{"formula": "lithium chloride", "case": "(110) film, about 7 Å thick, with Na for the outermost Li", "xc": "PBE", "calculated smallest direct gap [eV]": 4.515}
{"formula": "InTe", "sg": "P63/mmc", "xc": "PBE+D3", "calculated smallest direct gap [eV]": 0.296, "expt.": "InTe (P63/mmc): band gap = 2.1 eV (film, 1 layer, scanning tunnelling spectroscopy)"}
{"formula": "ordered Cd0.5Zn0.5Te", "sg": "P3m1", "case": "(11-20) surface, 4.4 Å film", "xc": "PBEsol", "calculated smallest direct gap [eV]": 2.462}
{"formula": "Sr2NF", "sg": "R-3m", "case": "(11-20) surface, 3.8 Å film", "xc": "PBE", "calculated smallest direct gap [eV]": 0.439}
{"formula": "ordered Cd0.5Zn0.5S", "sg": "P3m1", "case": "(11-20) surface, 7.9 Å film", "xc": "HSE06@PBE", "calculated smallest direct gap [eV]": 3.212}
{"formula": "WMo2S6", "sg": "Cm", "case": "sheet, 2 layers", "xc": "PBE+D3(BJ)", "calculated smallest direct gap [eV]": 1.566}
{"formula": "rock-salt BaSe", "sg": "Fm-3m", "case": "(001) surface, 13.1 Å film", "xc": "GLLB-SC", "calculated smallest direct gap [eV]": 3.976, "expt.": "bulk BaSe (NaCl structure, Fm-3m): smallest direct gap = 3.66 eV (2 K, at X)"}
{"formula": "Ti2N2O", "sg": "Cmc2_1", "case": "(110) surface, 15.4 Å film", "xc": "PBE", "calculated smallest direct gap [eV]": 2.109}
{"formula": "YSc4N5", "sg": "C2/m", "case": "(100) surface, 14.1 Å film", "xc": "HSE06", "calculated smallest direct gap [eV]": 1.206}
{"formula": "GeSi2N4", "sg": "P21/m", "case": "(010) surface, 4.5 Å film", "xc": "HSE06@PBE", "calculated smallest direct gap [eV]": 2.026}
{"formula": "BaHgO2", "sg": "R-3m", "case": "(11-20) surface, 6.3 Å film", "xc": "PBE0@PBE", "calculated smallest direct gap [eV]": 4.365}
{"formula": "strontium dihydride", "case": "(111) film, about 10 Å thick, with Br for the outermost H", "xc": "RPBE", "calculated smallest direct gap [eV]": 3.597}
{"formula": "Si3Ge", "sg": "Imm2", "case": "(010) surface, 19.3 Å film, hydrogen-capped", "xc": "HSE06@PBE", "calculated smallest direct gap [eV]": 1.201}
{"formula": "CaBe2CS", "sg": "P3m1", "case": "(11-20) surface, 5.1 Å film", "xc": "HSE06@PBE", "calculated smallest direct gap [eV]": 2.183}
{"formula": "plumbous fluoride", "sg": "Fm-3m", "case": "(111) surface, 13.6 Å film", "xc": "HSE06@PBE", "calculated smallest direct gap [eV]": 5.718, "expt.": "bulk PbF2 (cubic, Fm-3m): band gap = 5.0 eV"}
{"formula": "ordered Sn0.5Si0.5O2", "sg": "Cmmm", "case": "(010) surface, 9.7 Å film", "xc": "PBE", "calculated smallest direct gap [eV]": 1.401}